First-principles data

At the RPBE level, Pd2In3 intermetallic (No. 164) shows an atomic volume of 21.4 A^3/atom.

At the HSE06+D3 level, Hf3Ge2 (hafnium germanide) (No. 127) shows an atomic volume of 18.1 A^3/atom.

At the r²SCAN+rVV10 level, zero-dimensional perovskite Cs4PbBr6 (R-3c) shows an atomic volume of 41.8 A^3/atom. When it is measured, the volume is 42.84 Å³/atom (diffraction).

According to r²SCANh, CrB-type niobium monoboride has an atomic volume of 11.3 A^3/atom. In experiments on NbB (Cmcm), the volume is 11.39 Å³/atom (diffraction).

According to r²SCAN0, β-palladium hydride has an atomic volume of 8.5 A^3/atom. Experiment gives PdH (Fm-3m) a volume of 8.12 Å³/atom (diffraction).

At the PET-OMat (a learned potential that was trained on PBE), at its own relaxed structure and not DFT's level, D022 VAl3 (I4/mmm) shows an atomic volume of 14.7 A^3/atom.

At the optB86b-vdW level, scheelite-type calcium molybdate shows an atomic volume of 12.9 A^3/atom. Measurements on CaMoO4 (I41/a) find a volume of 12.99 Å³/atom (298 K, diffraction).

According to AM05, cotunnite-type calcium hydride (No. 62) has an atomic volume of 11.5 A^3/atom. In the lab, CaH2 (Pnma) shows a volume of 12.25 Å³/atom (150 K, diffraction).